With Stillinger-Weber (force field), we obtain for Cd₅ZnS₂Te₄ (space group Cm, #8) (+1.5% biaxial strain in the (001) plane) a V/N of 30.3 Å³/atom. Experimentally, In0.4Ga0.6As (alloy, F-43m) has a band gap of 0.9 eV (polycrystal, direct, n-type, extrapolated to 0 K, optical absorption). Calculations on ordered In₀.₄Ga₀.₆As (space group Imm2, #44) with evGW0@r²SCAN yield a theoretical band gap of 0.89 eV. Calculations on Ni3As2Te2 (space group C2/m) with PET-OMat-S (machine-learned potential) yield a frequency of the lowest Γ-point optical mode (negative values denote imaginary frequencies) of 64.61 cm-1. Calculations on PdNiCuSb (space group Pmmm, #47) with SevenNet-0 (machine-learned potential) yield a polycrystalline shear modulus in the Voigt-Reuss-Hill approximation of 18.04 GPa, a modulus of elasticity (Hill average) of 51.79 GPa, a VRH Poisson's ratio of 0.435, a longitudinal sound speed in the polycrystalline material of 4.020 km/s, a transverse elastic wave velocity in the polycrystal of 1.359 km/s and a θ_D from the mean sound velocity of 187.1 K. Calculations on FeN (space group I4/mmm) with r²SCAN+SOC yield a near-Fermi-level density of states (DOS, window half-width ≈ 0.4 eV) of 0.825 states/eV per atom, a largest on-site spin moment of 2.865 μ_B and a maximum on-site orbital magnetic moment (absolute value) of 0.039 μ_B. Calculations on Mg₄IrNiIn₂ (space group P6̄m2, #187) (on the lattice of Mg4IrPtIn2) with DFT (r2SCAN) yield a mean nearest-neighbour (NN) spacing of 2.707 Å and a ⟨d_NN⟩ (Ni site, 11-fold coordination) of 2.890 Å. Calculations on NaSrHfNbO₆ (space group F4̄3m, #216) (+1% biaxial strain in the (001) plane) with PBE0@PBE yield a theoretical band gap of 5.05 eV. Calculations on Ba₂Zn₇Sn (space group P4̄m2, #115) with r²SCAN+D3(BJ) yield a theoretical band gap of 0.00 eV. With DFT (r2SCAN), we obtain for MgCdZn₄Te₆ (space group P3m1, #156) a single-crystal elastic constant C33 of 91.67 GPa, a single-crystal elastic constant C44 of 15.94 GPa, a VRH Poisson's ratio of 0.308, a longitudinal sound speed in the polycrystalline material of 3.667 km/s, a transverse elastic wave velocity in the polycrystal of 1.933 km/s and a θ_D from the mean sound velocity of 206.4 K. With DFT (r2SCAN), we obtain for Ba₄Mg₃Al (space group P4/mmm, #123) a bulk modulus B of 18 GPa. Measurements on unstrained PbWO4 (I41/a) find a volume of 14.91 Å³/atom (diffraction). Calculations on scheelite-type PbWO₄ (space group I4₁/a, #88) (+0.5% uniaxial strain along [001]) with DFT-PBEsol yield a V/N of 14.8 Å³/atom. Calculations on GeBr₄ (space group C2/c, #15) with rev-vdW-DF2 yield an electron band mass of 0.81 m_0.